First-principles data

Compound & Space group & System & Method & Atomic volume [Å³ per atom] & experiment \\
\hline
B2 HfCo & - & spin-restricted & r²SCAN & 15.3 & HfCo (Pm-3m): volume = 15.84 Å³/atom (diffraction) \\
trigonal BiI3 (bismuth triiodide) & P-31m, #162 & - & r2SCAN+rVV10 & 43.0 & BiI3 (R-3): volume = 42.23 Å³/atom (diffraction) \\
B31 manganese phosphide & - & - & r²SCAN & 12.3 & volume = 12.34 Å³/atom (diffraction) \\
Ac2Cu2O5 & P42/mmc & - & r²SCAN & 13.6 & - \\
hexagonal KFeH3 & P6_3/mmc, #194 & spin-restricted & PBE & 12.5 & - \\
α-rubidium azide & I4/mcm, #140 & - & HSE06 & 19.4 & - \\
cubic LuMg & Fd-3m, #227 & - & r²SCAN & 25.9 & LuMg (Pm-3m): volume = 25.89 Å³/atom (diffraction) \\
monoclinic RuIrSi2 & P2_1, #4 & - & r²SCAN & 13.3 & - \\
CsCl-type terbium monotelluride & - & - & PBE & 27.3 & TbTe (Fm-3m): volume = 28.51 Å³/atom (diffraction) \\
cubic PtCd4 & Im-3m, #229 & - & r²SCAN & 24.1 & - \\
rhombohedral NaCrO2 (sodium chromite) & R3m, #160 & - & r2SCAN+U & 10.3 & - \\
rhombohedral Ge2Si7Cl & R-3m, #166 & - & r2SCAN+rVV10 & 21.5 & - \\